Q: What does vdW-DF3-opt2 give for ordered Sn0.5Ge0.5O (space group C2)?
A: The mean atomic volume is 18.2 A^3/atom.

Q: What does r²SCAN give for Pt7K2 (space group R-3m)?
A: The mean atomic volume is 18.9 A^3/atom.

Q: What does r²SCAN give for AlPtHf (space group P-62m)?
A: The mean atomic volume is 17.4 A^3/atom.

Q: What does r²SCAN give for L12 Pd3Sn (space group Pm-3m)?
A: The mean atomic volume is 16.1 A^3/atom.
Experiment gives it a volume of 15.61 Å³/atom (diffraction).

Q: What does r²SCAN give for Lu3Cu4Sn4 (space group C2/m)?
A: The mean atomic volume is 19.8 A^3/atom.

Q: What does r²SCAN+rVV10 give for Zr2Ga3Te (space group Cmcm)?
A: The mean atomic volume is 19.9 A^3/atom.

Q: What does r²SCAN give for VO4B (space group P3)?
A: The mean atomic volume is 18.3 A^3/atom.

Task: estimate the GGA-PBEsol result for rock salt praseodymium monophosphide.
Answer: mean atomic volume 25.3 A^3/atom
Experiment gives PrP (Fm-3m) a volume of 25.78 Å³/atom (diffraction).

Q: What does r²SCAN give for Na5Rb2O2Cl3 (space group I4/mmm)?
A: The mean atomic volume is 22.0 A^3/atom.

Task: estimate the r²SCAN+rVV10 result for TiTeS (space group P3m1).
Answer: mean atomic volume 23.9 A^3/atom

Task: estimate the r²SCAN result for 3R-copper(I) aluminate.
Answer: mean atomic volume 9.9 A^3/atom
Experiment gives it a volume of 10.04 Å³/atom (diffraction).

Task: estimate the r²SCAN result for Y3AsS3 (space group R3c).
Answer: mean atomic volume 21.6 A^3/atom